O2 Si1 [Ama2, orthorhombic], +2% biaxial strain in the (100) plane / MACE-MPA-0 (machine-learned potential) / volume: 16.5 Å³ per atom [lab value: unstrained O2 Si1 (P3121): volume 12.62 Å³/atom (diffraction)]
NiZnSn2 [P-3m1], at 2.5 GPa / DFT (LDA) / volume: 17.7 Å³ per atom
gallium aluminum nitride (GaAlN2) [R-3m, rhombohedral], at 6 GPa / DFT-PBE / volume: 8.9 Å³ per atom
C10 Hf1 Si8 Ti1 [Cm, monoclinic] / PET-OMat-S (machine-learned potential) / volume: 11.3 Å³ per atom
rammelsbergite (NiAs2), -1.6% biaxial strain in the (001) plane / DFT-r2SCAN / volume: 16.0 Å³ per atom [lab value: unstrained NiAs2 (Pnnm): volume 16.29 Å³/atom (diffraction)]
hafnium vanadium nitride (HfVN2) [P-3m1, trigonal] / PET-OMat-S (machine-learned potential) / volume: 10.7 Å³ per atom
Ge1 O4 Zr1 [I4_1/a, tetragonal], +1.2% biaxial strain in the (110) plane / rigid-ion Morse (force field) / volume: 10.7 Å³ per atom [lab value: unstrained Ge1 O4 Zr1 (I41/a): volume 10.41 Å³/atom (diffraction)]
nickel aluminum oxide (Ni2AlO4) [Fd-3m, cubic] / PET-OMat-S (machine-learned potential) / volume: 9.8 Å³ per atom
tetrarooseveltite (BiAsO4) / SevenNet-l3i5 (machine-learned potential) / volume: 13.1 Å³ per atom [lab value: volume 12.58 Å³/atom (diffraction)]
yttrium scandium aluminum nitride (YScAlN3) [P2/c, monoclinic], at 15 GPa / PET-MAD-S 1.6+D3(BJ) (machine-learned potential) / volume: 10.6 Å³ per atom
Ba2 Ca2 Hg1 Mn3 O8 [P4/mmm, tetragonal] / DFT-PBEsol / volume: 14.9 Å³ per atom
strontium calcium ruthenium oxide (SrCaRu2O6) [Imm2, orthorhombic], -0.75% uniaxial strain along [100] / DFT-PBEsol / volume: 11.6 Å³ per atom
WSeTe [P63mc], -1% uniaxial strain along [11-20] / PBE+D3(BJ) / volume: 21.8 Å³ per atom
Zn2SnGeN4 [Pc] / PET-OMat-S+D3(BJ) (machine-learned potential) / volume: 12.5 Å³ per atom
nickel indium antimonide (Ni2InSb) [Pmm2, orthorhombic], at 4 GPa / vdW-DF / volume: 17.5 Å³ per atom
iron magnesium sulfide (FeMg3S8) [R-3, rhombohedral] / PET-OMat-S (machine-learned potential) / volume: 17.4 Å³ per atom
titanium niobium nitride (Ti4NbN5) [C2/m, monoclinic], +0.75% biaxial strain in the (100) plane / PET-OMAD-S (machine-learned potential) / volume: 9.6 Å³ per atom
BaNiF4 [Cmc21] / DFT-PBEsol / volume: 14.3 Å³ per atom [lab value: volume 14.59 Å³/atom (296 K, diffraction)]
Ga7P6As [Imm2], +1% uniaxial strain along [100] / MACE-MPA-0 (machine-learned potential) / volume: 21.3 Å³ per atom
lanthanum gold silicide (LaAu2Si2) [I4/mmm, tetragonal] / DFT-r2SCAN / volume: 19.6 Å³ per atom [lab value: volume 19.15 Å³/atom (diffraction)]
N-phase NaNbO3 / DFT-PBEsol / volume: 12.0 Å³ per atom [lab value: volume 11.93 Å³/atom (84 K, diffraction)]
Al2B3N4P [Cm], at 4.5 GPa / rev-vdW-DF2 / volume: 10.5 Å³ per atom
As2 In3 P1 [I-4m2, tetragonal], +3% biaxial strain in the (001) plane / DFT (LDA) / volume: 27.0 Å³ per atom
Cd2 Se1 Te1 [P-4m2, tetragonal] / Stillinger-Weber (force field) / volume: 30.7 Å³ per atom
barium nickel vanadium oxide (BaNiV2O7) [Pmmn, orthorhombic] / PBE+U / volume: 15.2 Å³ per atom
Hg7 S6 Se1 [R3m, rhombohedral] / Stillinger-Weber (force field) / volume: 25.5 Å³ per atom
iron antimonide (FeSb) [P6_3/mmc, hexagonal], spins alternating (10-10) planes / DFT-PBEsol / volume: 16.9 Å³ per atom
strontium zirconium ruthenium oxide (Sr2ZrRuO6) [I4/m, tetragonal], -1.6% biaxial strain in the (100) plane / MACE-MPA-0 (machine-learned potential) / volume: 13.3 Å³ per atom
B11 TiCu, at 4 GPa / EAM (force field) / volume: 14.3 Å³ per atom [lab value: TiCu (P4/nmm) at ambient pressure: volume 14.22 Å³/atom (diffraction)]
titanium ruthenium oxide (TiRuO3) [R3c, rhombohedral] / DFT-PBEsol / volume: 10.0 Å³ per atom
niobium titanium tungsten nitride (Nb2Ti3W3N8) [P3m1, trigonal] / PET-OMAD-S (machine-learned potential) / volume: 10.0 Å³ per atom
yttrium aluminum nitride (YAl3N4) [C2/m, monoclinic] / DFT-PBE / volume: 10.4 Å³ per atom